We ran HSE06 on In2Ga5As6Sb (space group #160) (remark: doubtful: the gap is so narrow that the bands may be inverted) and found that its me* is 0.03 m0. We ran r2SCAN on SnGeSi8 (space group #8) and found that its average nearest-neighbor distance around Ge (CN = 4) is 2.416 Å and its average nearest-neighbor distance around Sn (CN = 4) is 2.561 Å. We ran HISS+SOC on Zn5CdTe6 (space group #157) and found that its calculated bandgap energy is 2.12 eV. We ran HSE06 on Ca2CuInS4 (space group #121) and found that its calculated bandgap energy is 2.19 eV. We ran r2SCAN on InCdGaF6 (space group #149) (+2.4% biaxial strain in the (0001) plane) and found that its static k value is 12.0. We ran PBEsol on MgCd4S5 (space group #44) and found that its me* is 0.15 m0. We ran r2SCAN on Ca2YCu3 (space group #123) and found that its N(E) within ~0.2 eV of EF is 0.665 states/eV per atom, its ħω_p (directional average) is 4.822 eV, its ħω_p,ab is 5.318 eV, its free-carrier plasma energy in the c direction is 3.630 eV, its ρ0λ averaged over transport directions is 12.15 10⁻¹⁶ Ω m² and its resistivity–mean free path product in the basal plane is 10.51 10⁻¹⁶ Ω m². We ran HSE06+D3(BJ) on Al2P2SeS5 (space group #8) (remark: doubtful) and found that its hole conductivity effective mass (directional harmonic mean) is 0.517 m0. We ran PBEsol on In2GaP2As (space group #119) and found that its lowest optical phonon frequency at Γ (imaginary shown as negative) is 53.57 cm⁻¹, its κl,avg (300 K) is 18.79 W/m-K, its phonon thermal conductivity κph in the plane normal to c at room temperature is 21.25 W/m-K and its mean phonon thermal conductivity κph at room temperature, excluding phonon-isotope scattering is 18.96 W/m-K. We ran PET-OMat-S (machine-learned potential) on SrCaGe2TeS3 (space group Pm) and found that its lowest optical phonon frequency at Γ (imaginary shown as negative) is 36.11 cm⁻¹. When W2TiSi2C5 (space group #156) is calculated with r2SCAN+SOC, the N(E) within ~0.2 eV of EF is 0.436 states/eV per atom. When Na4Mg2Zn2Sb3As (space group Fmm2) is calculated with PET-OMAD-S (machine-learned potential), the highest zone-center phonon frequency of the computed cell is 277.7 cm⁻¹. When niobium diphosphide (space group #12) (+1.2% uniaxial strain along [010]) is calculated with r2SCAN+rVV10, the E_strained − E_unstrained is 1.790 meV atom⁻¹ and the stress along the uniaxial loading direction (positive for tension) is 2.877 GPa. We ran PBEsol on wurtzite GaP (space group P63mc) (+1.6% uniaxial strain along [11-20]) and found that its calculated minimum direct band gap is 1.130 eV. Experiment gives GaP (P63mc) a band gap of 2.19 eV (nanostructure, film, 10 K, photoluminescence excitation). When copper(I) nitride (space group #221) (+1.6% biaxial strain in the (110) plane) is calculated with MS2, the E_strained − E_unstrained is 3.442 meV atom⁻¹ and the mean in-plane normal stress in the tension-positive convention is 2.693 GPa. We ran CHGNet 0.3.0 (machine-learned potential) on L21 ScCu2In (-1% biaxial strain in the (001) plane) and found that its lowest optical phonon frequency at Γ (imaginary shown as negative) is 39.60 cm⁻¹. When AuInAg2 (space group P4/mmm) (on the lattice of AuInSn2) is calculated with MS2 (remark: doubtful), the average Fermi velocity is 8.562 10⁵ m/s. We ran r2SCAN on tetragonal germania (-1% uniaxial strain along [110]) and found that its E_strained − E_unstrained is 1.366 meV atom⁻¹ and its stress along the uniaxial loading direction (positive for tension) is -4.760 GPa. When AlBAsSb (space group #25) is calculated with r2SCAN, the calculated bandgap energy is 0.00 eV. When YCo2Ag (space group P4/mmm) is calculated with PBEsol, the formation energy from the elements is 0.15 eV/atom. We ran AK13 on SrCd2As2O8 (space group #148) (remark: doubtful) and found that its hole conductivity effective mass (directional harmonic mean) is 5.615 m0. When plutonium trichloride (space group #176) (+3% biaxial strain in the (0001) plane) is calculated with PBEsol+SOC, the net magnetic moment μ is 1.17 μ_B/atom. We ran PBEsol on copper thiophosphate (space group #215) and found that its bulk modulus B0 is 94 GPa. When KRbAuBr3F (space group Pm) is calculated with SevenNet-l3i5 (machine-learned potential), the shear modulus (VRH average) is 3.55 GPa, the modulus of elasticity (Hill average) is 9.24 GPa, the Voigt-Reuss-Hill Poisson ratio ν_VRH is 0.301, the isotropic aggregate VP is 1.719 km/s, the transverse wave speed cT in a polycrystalline solid is 0.918 km/s and the θD from the mean sound velocity is 95.51 K.